First-principles data

Compound & Symmetry & System & Theory & Remark & Theoretical E$_g$ [eV] & lab value \\
\hline
RbLiZrF6 & P312 & on the lattice of RbLiTiF6 & evGW@r²SCAN & - & 12.58 & - \\
AgGaSe$_2$ (silver gallium selenide) & P-4m2, #115 & uniaxially strained by +0.8% along [110] & evGW0@r²SCAN & - & 0.87 & unstrained AgGaSe2 (I-42d): band gap 1.8 eV (powder, optical band gap) \\
Cu2SnTe3 & Imm2 & - & HSE12s & doubtful & 0.34 & - \\
Mg$_2$SnPbS$_2$Se$_2$ & Cm, #8 & uniaxial strain ∥ [001]: +2%, transverse dimensions constant & HSE06 hybrid DFT & - & 1.59 & - \\
Pd2CuSn & I4/mmm & -4.5% biaxial strain in the (010) plane & r²SCAN+SOC & - & 0.00 & - \\
CsAg2RhF6 & R-3 & -0.8% uniaxial strain along [11-20] & HSE06 hybrid DFT & - & 3.93 & - \\
magnesium zinc cadmium telluride (MgZnCd$_5$Te$_7$) & Cm, #8 & pressure: 4 GPa & r2SCAN meta-GGA & - & 1.71 & - \\
cobalt copper silicide (Co$_2$CuSi$_2$) & P4/mbm, #127 & - & HSE06 hybrid DFT & - & 0.00 & - \\